DFT results

At the DFT-PBE level, PtNi3Ge4 (space group Pm) ((001)-plane biaxial strain: +4.5%) shows an average volume per atom of 15.1 Å³/atom.
According to DFT-PBE, β-MoGe2 (space group I4/mmm) ((001)-plane biaxial strain: +0.5%) has an average volume per atom of 15.8 Å³/atom. Experimentally, unstrained MoGe2 (Pnma) has a volume of 15.65 Å³/atom (diffraction).
At the PET-MAD-S 1.6 (machine-learned potential) level, Ir2AgCuAl12 (space group P3m1) (under an applied pressure of 15 GPa) shows an average volume per atom of 14.3 Å³/atom.
At the DFT-PBEsol level, Cs2AgTaS4 (space group Fddd) (uniaxial strain ∥ [001]: +2%) shows an average volume per atom of 31.9 Å³/atom. In the lab, unstrained Cs2AgTaS4 (Fddd) shows a volume of 32.40 Å³/atom (diffraction).
At the DFT-PBE level, Mg3CdZn4O8 (space group Pm) shows an average volume per atom of 12.8 Å³/atom.
According to PBE+D3(BJ), Mo2SSe2Te (space group P3m1) (P3m1-ordered, unlike-pair fraction 23%) has an average volume per atom of 20.0 Å³/atom.
According to PET-OMAD-S (machine-learned potential), MgZn3O4 (space group Amm2) (uniaxial strain ∥ [100]: -2%) has an average volume per atom of 12.3 Å³/atom.
According to rev-vdW-DF2, Mo4SSe7 (space group P3m1) has an average volume per atom of 20.1 Å³/atom.
According to PBE+D3(BJ), CdSnO2 (space group P4mm) (under an applied pressure of 1 GPa) has an average volume per atom of 16.3 Å³/atom.
According to PET-OMat-S (machine-learned potential), ErTa (space group P-6m2) has an average volume per atom of 22.6 Å³/atom.
According to PET-MAD-S 1.6 (machine-learned potential), Zr2Nb3C2N3 (space group I4mm) has an average volume per atom of 11.6 Å³/atom.
At the DFT-PBEsol level, B2 CoGa (space group Pm-3m) shows an average volume per atom of 11.5 Å³/atom. When it is measured, the volume is 11.98 Å³/atom (diffraction).
At the DFT-PBEsol level, CSi3 (space group P-4m2) shows an average volume per atom of 14.6 Å³/atom.
At the DFT-PBEsol level, LaTaO4 (space group P-4m2) (under an applied pressure of 2.5 GPa) shows an average volume per atom of 12.1 Å³/atom. In experiments on LaTaO4 (Cmc21) at ambient pressure, the volume is 13.63 Å³/atom (diffraction).
According to DFT-PBE, Mn2Co3Pd3 (space group P-4m2) has an average volume per atom of 13.4 Å³/atom.
At the DFT (LDA) level, NiAs-type NiTe shows an average volume per atom of 17.5 Å³/atom. As measured, it has a volume of 18.15 Å³/atom (diffraction).